Calculated properties

crystal, space group, system, experiment, theory, result
MnFe4Si3, Amm2, (010) surface, -, r2SCAN meta-GGA, workfunction 4.8 eV
trigonal As2 Ge5 Te8, #164, -, -, r2SCAN+rVV10, V/N 27 Å³/atom
cubic C1 Hf2 O1, #227, (100) slab, -, r2SCAN meta-GGA, surface energy γ 1.8 J/m²
orthorhombic In1 Nd2 Ni1, #63, -, -, DFT (PBEsol), bulk modulus K 54 GPa
Ca2Sn3GeP4, R-3m, -, -, r2SCAN meta-GGA, shear modulus G 37 GPa; Young's modulus 89 GPa
NaBa4Lu2ScH6O6, P4nc, -, -, "r2SCAN+U ΔSCF, scaled to measurement", estimated lowest 4f→5d absorption energy of Ce³⁺ 1.36 eV
tetragonal B2 Rh5 Sc3, #127, -, -, r2SCAN meta-GGA, formation energy from the elements -0.9 eV per atom
monoclinic Ge1 Hg1 Na2 O4, #7, H_i center, -, the study of a defect in DD-RSH-CAM (with r2SCAN's lattice and size correction), "interstitial H donor level below the CBM (DD-RSH-CAM) 0.28 eV; deepest defect level from the nearest band edge (DD-RSH-CAM) 0.28 eV; E_f(H_i⁺) at the VBM (DD-RSH-CAM, relative to H2 gas) -3.39 eV"
Cd8SnSi3O16, C222, -, -, HSE06 hybrid DFT, V/N 13 Å³/atom
tetragonal Al1 Pd4, #87, "(121) slab, slab: large", -, RPBE, H adsorption energy (RPBE) -0.33 eV; O adsorption energy (RPBE) 0.71 eV; RPBE adsorption energy of H relative to that of O -1.04 eV
LaMn2Ni3, Cmmm, -, -, r2SCAN meta-GGA, V/N 16 Å³/atom
Nb3B4, Immm, -, -, r2SCAN meta-GGA, formation energy from the elements -0.8 eV per atom
tetragonal Hf4 K1 N1 O1 Rb1 Sb4, #123, -, -, r2SCAN meta-GGA, shear modulus G 28 GPa; Young's modulus 68 GPa
cubic Be4 Co1 Si1, #216, -, -, DFT (PBEsol), calculated E_g 0.0 eV
rhombohedral Ni1 O7 Tc1 V1, #148, -, -, r2SCAN+U+rVV10, formation energy from the elements -1.7 eV per atom
hexagonal manganese arsenide, #194, elements: metals, -, r2SCAN meta-GGA, lowest formation energy of an A_B + B_A antisite defect pair 3.62 eV
Bi6Mo2O15, P1, -, -, r2SCAN+rVV10, net magnetic moment μ 0.0 μB/atom
tetragonal Ba1 Cu2 Se2, #139, -, Ba1 Cu2 Se2 (Pnma): band gap = 1.63 eV (diffuse reflectance), HSE06 hybrid DFT, calculated E_g 1.2 eV
monoclinic magnesium pyroarsenate, #5, -, Mg2As2O7 (C2/m): volume = 11.77 Å³/atom (diffraction), r2SCAN meta-GGA, V/N 12 Å³/atom
trigonal Li5 Mo2 Na1 Se4 Te3, #149, -, -, r2SCAN+rVV10, bulk modulus K 29 GPa
Ni37B36, C2, "(021) surface, no spin", -, r2SCAN meta-GGA, surface energy γ 1.7 J/m²
monoclinic Cl5 Cu1 K4, #13, -, -, r2SCAN meta-GGA, formation energy from the elements -1.9 eV per atom
trigonal Ga10 Ge9 N26 Zn6, #143, -, -, "a search for hops corrected in HSE06 (with a learned potential, which alone relaxed some or all structures)", HSE06 diffusion barrier for interstitial copper along the most favourable path 4.48 eV
hexagonal As1 Cu3 Se2, #187, -, -, r2SCAN meta-GGA, density ρ 5.93 g cm⁻³; E_coh 3.37 eV per atom; D(E_F) 0.371 per eV per atom
RbAgGeF6, F-43m, -, -, HSE06 hybrid DFT, calculated minimum vertical gap between the valence and conduction bands 4.76 eV; calculated SOC-corrected band gap 4.68 eV; density ρ 3.98 g cm⁻³; energy above the lowest-energy combination of other phases 20 meV per atom
tetragonal Al2 As3 In2 Li1 Se2, #119, -, -, r2SCAN+rVV10, V/N 25 Å³/atom
Pt2BiSb, P-6m2, -, -, rev-vdW-DF2, density ρ 13.45 g cm⁻³; energy above the lowest-energy combination of other phases 18 meV per atom; D(E_F) 0.50 per eV per atom
orthorhombic Br1 Mg2 N1, #33, Cu_Mg center, -, "r2SCAN, against HSE06's band edges", depth of the donor charge transition level from the CBM 2.58 eV; E_A − E_V 1.93 eV; energy depth of the deepest Cu-related level 1.24 eV
tetragonal La1 Na1 O4 V1, #129, -, -, HSE06 hybrid DFT, calculated E_g 2.9 eV
WO3, R3c, -, WO3 (P21/c): volume = 13.22 Å³/atom (diffraction), r2SCAN meta-GGA, V/N 13 Å³/atom
tetragonal B1 Ba2 Cs1 O9 Ta2, #113, -, -, r2SCAN meta-GGA, V/N 16 Å³/atom
hingganite-(Y) (YBeSiO4(OH)), -, -, -, r2SCAN meta-GGA, shear modulus G 76 GPa; Young's modulus 189 GPa